Computed values

Sn5In2 (R-3m) | PET-OMat-S (machine-learned potential) | lowest optical phonon at the zone centre (negative if imaginary) 32.36 cm⁻¹
alpha-SnWO4, shear strain of +4.5% between the [001] and [100] directions | DFT (PBEsol) | hole mass (harmonic mean over directions) 1.352 m_e | energy relative to the unstrained cell 2.676 meV/atom | shear stress 1.402 GPa
Sn2SrSe3 (Immm), [010] axis strained uniaxially by -2.4% | PET-OMAD-S (machine-learned potential) | energy relative to the unstrained cell 6.647 meV/atom | uniaxial stress, positive in tension -3.345 GPa
δ-Ni3Nb | r2SCAN meta-GGA | density of states within about 0.2 eV of the Fermi level 0.622 states/eV per atom | shear modulus (Hill average) 84.52 GPa | Young's modulus (Hill average) 226.0 GPa | Poisson's ratio (Hill average) 0.337 | longitudinal speed of sound in a polycrystal 6.085 km/s | transverse speed of sound in a polycrystal 3.019 km/s
Ir2UGe2 (I4/mmm), (001) plane strained biaxially by +3%, remaining dimensions unchanged | HSE06 hybrid DFT (remark: not the ground state) | computed band gap 0.00 eV
Mn2Gd2O7 (C2/m) | r2SCAN meta-GGA | density of states within about 0.4 eV of the Fermi level 0.223 states/eV per atom | spin polarisation near the Fermi level 100 % | largest spin moment on one atom 6.781 μB
Ge2SeTe, sheet, -1.5% uniaxial strain along a shortest lattice vector | DFT (PBEsol) | lattice constant a 3.994 Å | lattice constant b 4.241 Å | mean distance to the nearest neighbour 2.595 Å | height between the outermost atoms 2.843 Å | shortest distance from Te to its first shell of neighbours 2.725 Å | longest distance from Te to its first shell of neighbours 2.808 Å
TaCr3Cu2S8 (R-3m) | r2SCAN meta-GGA (remark: not the ground state) | formation energy -0.99 eV per atom
ZnTe (Pnma) | rev-vdW-DF2 | shear modulus (Hill average) 12.72 GPa | Young's modulus (Hill average) 31.40 GPa | Poisson's ratio (Hill average) 0.234 | longitudinal speed of sound in a polycrystal 2.588 km/s | transverse speed of sound in a polycrystal 1.525 km/s [observed: ZnTe (F-43m): shear modulus 23.5 GPa, Poisson's ratio 0.3 (isotropic average of measured elastic constants), longitudinal speed of sound 3.8 km/s (298 K); ZnTe (zincblende, F-43m): Young's modulus 64 GPa (isotropic polycrystal average)]
Ir2Mo5Nb (P-4m2) | r2SCAN meta-GGA | formation energy -0.17 eV per atom
BiPbAu6 (Pmm2) | HSE06 hybrid DFT | formation energy 0.00 eV per atom
Mg3Cd3Se4Te2 (P3m1) | PET-OMAD-S+D3(BJ) (machine-learned potential) | bulk modulus 48 GPa